Simulation summary

compound, symmetry, system, theory, remark, result, lab value
Pt5Zn6, "Immm, #71", "O_i⁰, 33-atom cell, Zn-rich", r²SCAN, -, ΔE_f -0.37 eV, -
YSc2Cu, Cmcm, "(110) surface, 8.5 Å film", vdW-DF2, -, E_vac − E_F 2.55 eV, -
In3Al3P5As, "Pmm2, #25", "As_P⁰ (site 4 of 5), 24-atom cell, from the pure elements", rSCAN, doubtful: it includes the strain energy of another functional's geometry, ΔE_f 0.14 eV, -
Cs2HgClBr3, "Immm, #71", "(1 0 0) surface plane, 13.6 Å film", DFT-LDA, -, computed band gap 1.16 eV, -
ZnInNO, Pmc21, -, PET-OMat-S (machine-learned potential), -, atomic volume 14.2 Å³/atom, -
NaAgO, "Cmme, #67", "Mg_Ag, 1 in 8", r²SCAN, -, substitutional energy -1.33 eV, -
SrRh2O6, "P-31m, #162", -, r²SCAN, -, D(E) averaged from about 0.4 eV below to about 0.4 eV above E_F 0.416 states/eV per atom; spin polarization near the Fermi level -58.25 %; largest atomic spin magnetic moment 0.919 μ_B, -
Mg2Al3GaO8, "R-3m, #166", -, GW (G0W0@r2SCAN), -, computed band gap 7.41 eV, -
Ba2SrPd, "Immm, #71", -, HSE, doubtful: it includes the strain energy of another functional's geometry, formation energy -0.42 eV per atom, -
ZrRuCoGa, "F-43m, #216", -, r²SCAN, -, D(E) averaged from about 0.2 eV below to about 0.2 eV above E_F 0.100 states/eV per atom, -
SrInGeH, "P3m1, #156", -, GGA-PBEsol, -, atomic volume 21.1 Å³/atom, -
AgZn2GaO4, "I-42m, #121", "Ga_Ag⁰, 32-atom cell", HSE, -, computed largest gap near E_F 0.788 eV; computed energy gap between occupied and unoccupied states 0.000 eV, -
V2AlC, -, "(11-20) thin film, about 7 Å thick (on the ordered crystal's own axes)", HSE, -, E_vac − E_F 3.57 eV, -
Ni3Sn2, C2/m, -, AM05, -, D(E) averaged from about 0.4 eV below to about 0.4 eV above E_F 0.559 states/eV per atom, -
TaMn2S6, "C2/m, #12", -, rVV10, -, bulk modulus K 43 GPa, -
HfGaAl, "P4/nmm, #129", "Si_Ga, 1 in 8", optB88-vdW, -, D(E) averaged from about 0.4 eV below to about 0.4 eV above E_F 0.407 states/eV per atom, -
TiNbGe, "P-62m, #189", "V_Ge⁰ (9-fold site), 27-atom cell", r²SCAN, -, D(E) averaged from about 0.4 eV below to about 0.4 eV above E_F 0.575 states/eV per atom, -
Ta2NbSi2, "P4/mbm, #127", "(1 0 0) surface plane, 10.0 Å film", r²SCAN, -, average nearest-neighbour interatomic distance 2.532 Å; distance between the top and bottom atomic planes of the slab 8.564 Å; shortest interatomic contact 2.423 Å, -
RhCo2, "P4/nmm, #129", -, GGA-PBEsol, -, frequency of the lowest Γ-point optical mode (negative values denote imaginary frequencies) 112.1 cm⁻¹, -
MnFeB3, "Cmcm, #63", -, GGA-PBEsol, -, atomic volume 7.5 Å³/atom, -
teepleite (Na2H4BO4Cl), -, "Br_Cl, 1 in 4", DFT-LDA, doubtful: it includes the strain energy of another functional's geometry, substitutional energy 0.48 eV, -
Hf2TiAl3, "P6_3/mmc, #194", "(10-10) surface plane, 9.2 Å film", HSE, -, E_vac − E_F 3.97 eV, -
Hf3TiS2Se6, "C2/m, #12", "atomically thin sheet, 1 layer", r2SCAN+D3(BJ), -, CBM depth below vacuum 5.38 eV, -
Hf2TiRu6Fe3C3, "C2/m, #12", -, vdW-DF2, -, D(E) averaged from about 0.4 eV below to about 0.4 eV above E_F 0.491 states/eV per atom, -
NaLuPo2, "R-3m, #166", "(11-20) surface plane, 6.6 Å film", HSE, -, computed smallest valence-to-conduction band gap at the same k-point 1.237 eV, -
Ba2Au3Si, "Pmm2, #25", "Ag_Au (next to 2 Si), 1 in 12", SCAN+rVV10, doubtful: it includes the strain energy of another functional's geometry, substitutional energy 1.06 eV, -
MgOsO4, Cmmm, "(010) surface, 9.7 Å film", MS-B86bl, -, specific surface energy 0.60 J/m², -
rutile VO2, "P4_2/mnm, #136", -, PBEsol+DMFT, -, maximum PM-phase persistent d-shell moment 0.637 μ_B; max. instantaneous d moment 1.572 μ_B, -
Fischer's salt (K3CoN6O12), -, "H_i⁰, 44-atom cell", HSE, -, computed energy gap between occupied and unoccupied states 2.672 eV; net spin magnetisation per cell 1 μ_B; largest atomic spin magnetic moment 0.261 μ_B, -
Zr2CoGa3, "P6_3/mmc, #194", -, vdW-DF-cx, doubtful: it includes the strain energy of another functional's geometry, formation energy -0.54 eV per atom, -
Co3Ni8, C2/m, "(100) surface, 7.5 Å film", GGA-PBEsol, -, net magnetic moment μ 0.97 μB/atom, -
Cs2SnCl2I2, "I4/mmm, #139", -, B1WC, -, computed band gap 2.30 eV, optical gap 2.62 eV